Calculated properties

trigonal TaWN (tantalum tungsten nitride) in #156 was studied in PET-OMAD-S (machine-learned potential), where its formation energy from the elements equals -0.53 eV/atom.
Within r2SCAN+rVV10, the (010) facet of monoclinic LiAg3Ru2O6 (lithium silver ruthenium oxide) in #12 (d_slab = 13.3 Å) is found to have a computed VBM–CBM gap of 0.00 eV. In experiments on bulk LiAg3Ru2O6 (C2/m), the band gap is 0.1 eV (powder, optical conductivity).
ThSi2 in P6/mmm was studied in HSE06 hybrid DFT, where its D(E) averaged from about 0.2 eV below to about 0.2 eV above EF equals 0.376 states/eV per atom and its ⟨vF⟩ equals 7.801 10⁵ m/s.
Neutral B in an interstitial position (B_{i}) in tetragonal intermetallic YTi3Pd12 in #123 (32-atom supercell, referenced to the pure elements) was studied in PET-OMat-S (machine-learned potential), where its defect formation enthalpy ΔHf equals 0.35 eV.
monoclinic intermetallic Ir2SnPb7 in #8 was studied in DFT-LDA (remark: doubtful: it includes the strain energy of another functional's geometry), where its ΔE_mix vs. P4/nbm IrSn4 and P4/nbm IrPb4 equals 3.147 meV/atom.
hexagonal intermetallic Nb2V3Al in #194 was studied in PET-MAD-S 1.6 (machine-learned potential), where its elastic tensor component C44 equals 62.42 GPa, its ν_VRH equals 0.341, its polycrystalline P-wave velocity equals 5.769 km s⁻¹, its speed of sound (shear waves, polycrystal) equals 2.834 km s⁻¹ and its Debye characteristic temperature from elastic data equals 380.3 K.
A Ti dopant on a vanadium site (Ti_{V}) (next to 1 Al, 7 Cr and 6 V) in monoclinic intermetallic V6Cr5Al in #12 (sublattice concentration 1/12) was studied in HSE06 hybrid DFT (remark: doubtful: the cells may differ in a second way, such as a distortion that only some of them made, so their differences needn't come from the stated change), where its energy of substitution equals 0.30 eV.
Within OFR2, Ga substituting for Nb in Nb3Te in Pm-3n (1 in 24) (remark: doubtful: it includes the strain energy of another functional's geometry) is found to have an energy of substitution of 1.45 eV.
Within r2SCAN meta-GGA, the (010) facet of orthorhombic intermetallic Pd2Cu3Ga8 in #65 (d_slab = 18.4 Å) is found to have a computed VBM–CBM gap of 0.00 eV.
Within rev-vdW-DF2, a neutral Sn vacancy (V_{Sn}) (4-fold site) in tetragonal Sr2Rh4Sn3Sb (strontium rhodium tin antimonide) in #115 (30-site supercell) is found to have a D(E) averaged from about 0.4 eV below to about 0.4 eV above EF of 0.608 states/eV per atom.
The (110) facet of thortveitite-type scandium pyrogermanate in #12 (d_slab = 10.3 Å) was studied in r2SCAN+D3(BJ)-ATM, where its VBM depth below vacuum equals 7.65 eV.
The (110) facet of triclinic CuV2O6 (copper metavanadate) in #2 (d_slab = 6.4 Å) was studied in WC, where its net spin moment equals 0.11 μB per atom.
The (10-10) surface of Mg3CuAl3Ge2 in P-62m (17.4 Å film) was studied in HSE06 hybrid DFT, where its computed VBM–CBM gap equals 0.00 eV.
A neutral La vacancy (V_{La}) in tetragonal intermetallic Mg5LaAg4 in #123 (40-atom supercell, referenced to the pure elements) was studied in MACE-MPA-0 (machine-learned potential), where its defect formation enthalpy ΔHf equals 1.06 eV.
The (101) facet of tetragonal BaAl2Te4 (barium aluminum telluride) in #125 (d_slab = 5.2 Å) was studied in HISS (remark: doubtful: it includes the strain energy of another functional's geometry), where its specific surface energy equals 0.23 J/m^2.
Within r2SCAN meta-GGA, hexagonal Sc2S (scandium sulfide) in #194 is found to have a D(E) averaged from about 0.2 eV below to about 0.2 eV above EF of 1.611 states/eV per atom.